Calculated properties

InGaSSe [P-6m2]; PBE+D3(BJ); a 3.808 angstrom; c 16.11 angstrom; density 4.852 g/cm³; mean nearest-neighbour distance 2.509 angstrom; shortest In–X distance (X in the first shell) 2.611 angstrom; maximum first-shell In–neighbour separation r_max 2.779 angstrom
orthorhombic WMo₃S₈ [Pmm2, #25], under biaxial strain of +2.4% in the (010) plane; GFN1-xTB (tight binding) (remark: doubtful: it relaxed to a cell whose proportions differ from the given one's by over 8%); effective mass of electrons 0.78 m_e
InCo3BiS2 [R-3m], +3% biaxial strain in the (0001) plane; DFT (PBE); mean density of states in a window of roughly ±0.2 eV centred on EF 0.483 states/eV per atom; spin polarization around the Fermi energy 31.18 %; maximum spin magnetic moment on a single atom 0.327 Bohr magnetons
trigonal tellurium; r²SCAN+D4; Voigt–Reuss–Hill shear modulus 14.90 GPa; VRH-averaged elastic modulus E 36.30 GPa; elastic stiffness constant C11 29.13 GPa; elastic stiffness constant C12 7.04 GPa; elastic stiffness constant C13 21.18 GPa; vs experiment: shear modulus 16.7 GPa (A8), Young's modulus 41.4 GPa, C11 33 GPa, C12 8.6 GPa (trigonal, single crystal), C13 24.9 GPa (trigonal, single crystal, 298 K)
Bi₅SbTe₉, ultrathin sheet, biaxial in-plane strain ε = -0.5%; DFT-LDA; ionization potential (IP) 5.4 eV
rhombohedral CdSnO₃ (cadmium metastannate) [R32, #155], biaxially strained by +3% in the (0001) plane, cell otherwise fixed; DFT (PBEsol); average in-plane stress (σxx + σyy)/2 (tensile > 0) 10.10 GPa
orthorhombic HfTiSi₂ [Pmc2₁, #26], under biaxial strain of -1.5% in the (001) plane; DFT (PBE); a 3.663 angstrom; b 5.065 angstrom; c 6.841 angstrom; density 7.392 g/cm³; mean nearest-neighbour distance 2.513 angstrom; shortest Ti–X distance (X in the first shell) 2.630 angstrom
TiGe2O6 [C222], at 5 GPa; rigid-ion Morse (force field); volume per atom 17 Å³ per atom
AlInGa2O6 [R3]; HSE03; computed band-gap energy 3.8 eV
β-zirconium; DFT (PBEsol); mean density of states in a window of roughly ±0.2 eV centred on EF 1.641 states/eV per atom; average band velocity magnitude at EF 4.314 10⁵ m/s; elastic stiffness constant C11 90.22 GPa; elastic stiffness constant C12 94.46 GPa; elastic stiffness constant C44 30.21 GPa; Voigt–Reuss–Hill shear modulus 10.38 GPa; vs experiment: Zr (P63/mmc): shear modulus 36.4 GPa (single crystal, Hill average of measured single-crystal constants)
monoclinic Bi₅SbSe₄Te₅ [Cm, #8], biaxially strained by +2.4% in the (001) plane, cell otherwise fixed; PBE+D3(BJ); mean nearest-neighbour distance 2.985 angstrom; shortest Sb–X distance (X in the first shell) 2.999 angstrom; maximum first-shell Sb–neighbour separation r_max 3.209 angstrom
NaLuTi2O6 [Amm2]; DFT (PBEsol) (remark: doubtful); effective mass of electrons 1.93 m_e
trigonal BeZn₃S₄ [P3m1, #156]; DFT (PBEsol); minimum optical phonon frequency ω_min at the Γ point (imaginary modes negative) 54.81 1/cm
HfSi2O6 [C222], +2% uniaxial strain along [010]; DFT (PBE); a 5.201 angstrom; b 10.10 angstrom; c 5.951 angstrom; density 3.513 g/cm³; mean nearest-neighbour distance 1.666 angstrom; shortest Hf–X distance (X in the first shell) 1.951 angstrom
NbWS3Se [P3m1], -2% uniaxial strain along [11-20]; PBE+D3(BJ); mean transverse strain ε_trans 0.333 %
WMo3Te8 [P-6m2]; rev-vdW-DF2; density 8.136 g/cm³; mean nearest-neighbour distance 2.733 angstrom; a 3.534 angstrom; c 28.16 angstrom; average of the 3 shortest interatomic distances from the Te site 2.733 angstrom
trigonal InGaNAs [P3m1, #156], under biaxial strain of -1% in the (112̄0) plane; r2SCAN meta-GGA; mean density of states in a window of roughly ±0.2 eV centred on EF 0.073 states/eV per atom; energy relative to the unstrained structure 2.237 meV per atom; average in-plane stress (σxx + σyy)/2 (tensile > 0) -1.868 GPa
matlockite-type BaFCl, under an applied pressure of 4.5 GPa; DFT (PBEsol); volume per atom 21 Å³ per atom; vs experiment: BaFCl (P4/nmm) at ambient pressure: volume 23.25 Å³/atom (diffraction)
rhombohedral AlGaZnO₄ [R3m, #160]; PBEsol+U; volume per atom 10 Å³ per atom
quadruple perovskite calcium copper titanium oxide, under biaxial strain of +0.75% in the (001) plane; SevenNet-0 (machine-learned potential); volume per atom 10 Å³ per atom; vs experiment: unstrained CaCu3Ti4O12 (Im-3): volume 10.01 Å³/atom (diffraction)
monoclinic Cu₃Al₅ [Pm, #6], uniaxial [100] strain of -1%; DFT (PBE); a 4.533 angstrom; b 2.801 angstrom; c 9.232 angstrom; density 4.686 g/cm³; mean nearest-neighbour distance 2.624 angstrom; shortest Al–X distance (X in the first shell) 2.563 angstrom
In2GaBAs4 [I-4], -2% biaxial strain in the (100) plane; PET-OMat-S (machine-learned potential); volume per atom 23 Å³ per atom
LiCuB2Si2 [P-3m1], at 3 GPa; r²SCAN+D4; mean density of states in a window of roughly ±0.2 eV centred on EF 0.145 states/eV per atom
hexagonal Zn₂In₂O₅ [P6₃/mmc, #194]; DFT (PBE); formation energy -1.4 eV atom⁻¹
orthorhombic Hf₂SnGeO₈ [Cmm2, #35]; MACE-MPA-0 (machine-learned potential) (remark: without LO-TO splitting); ω_max(Γ) 756 1/cm
orthorhombic CoCu [Pmm2, #25], under biaxial strain of -1.5% in the (001) plane; DFT (PBE); net spin moment 0.8 μ_B/atom
tetragonal SnSiGe₂ [I4̄2d, #122], under biaxial strain of -3% in the (001) plane; DFT (PBEsol); minimum optical phonon frequency ω_min at the Γ point (imaginary modes negative) 57.46 1/cm
orthorhombic PtNiSi₂ [Pmn2₁, #31], under biaxial strain of -0.8% in the (100) plane; DFT (PBE); a 3.555 angstrom; b 5.360 angstrom; c 5.789 angstrom; density 9.332 g/cm³; mean nearest-neighbour distance 2.362 angstrom; shortest Ni–X distance (X in the first shell) 2.368 angstrom
tetragonal BaCuCoAs₂ [I4̄m2, #119], under biaxial strain of -2% in the (001) plane; DFT (PBE); volume per atom 21 Å³ per atom
rhombohedral Ba₂AsTaS₆ [R3̄, #148]; PET-OMat-S (machine-learned potential) (remark: without LO-TO splitting); ω_max(Γ) 389 1/cm
pyrophanite (MnTiO3) [R-3]; mBJ; computed minimum vertical band gap 2.218 eV
orthorhombic RbKS₃ [Cmc2₁, #36], ε = +3% along [001], all other strain components zero; PET-OMat-S (machine-learned potential); energy relative to the unstrained structure 1.386 meV per atom; uniaxial normal stress (compression negative) 0.456 GPa